DFT-PBEsol run on Mg3P2 (P-3m1) finished: formation energy = -0.65 eV atom⁻¹; vs observed: Mg3P2 (Ia-3): formation enthalpy = -464.6 kJ/mol (298 K, relative to white phosphorus)
PBE+D3(BJ) run on WMoS3Se (P3m1, No. 156), under 3 GPa pressure finished: calculated min. direct gap = 1.706 eV
PET-OMat-S (machine-learned potential) run on Fe3TlS3 (P63/m, No. 176) (remark: without LO-TO splitting) finished: highest Γ-point phonon frequency = 320 1/cm
DFT-r2SCAN run on HfTiC2 (R-3m), -1.5% biaxial strain in the (0001) plane finished: calculated electronic band gap = 0.00 eV
DFT-PBE run on PbSnS2, sheet, +0.75% equibiaxial in-plane strain (remark: doubtful) finished: VBM depth below vacuum = 4.84 eV
DFT-PBE run on zinc-blende FeN (F-43m, No. 216), under 12 GPa pressure (remark: doubtful) finished: volume = 9.2 Å³/atom; vs observed: FeN (F-43m) at ambient pressure: volume = 9.99 Å³/atom (diffraction)
DFT-PBE run on R8 Si (remark: without LO-TO splitting) finished: highest Γ-point phonon frequency = 470 1/cm; vs observed: Si (diamond cubic, Fd-3m): highest zone-centre phonon = 520.4 cm⁻¹ (Raman spectroscopy)
PET-OMAD-S (machine-learned potential) run on K2TaVO6 (Fm-3m, No. 225), at the lattice parameters of K2TaNbO6 finished: longitudinal sound velocity v_l (polycrystalline) = 6.678 km s⁻¹, polycrystalline shear wave velocity = 3.912 km s⁻¹, Debye temperature Θ_D from the average sound velocity = 553.9 K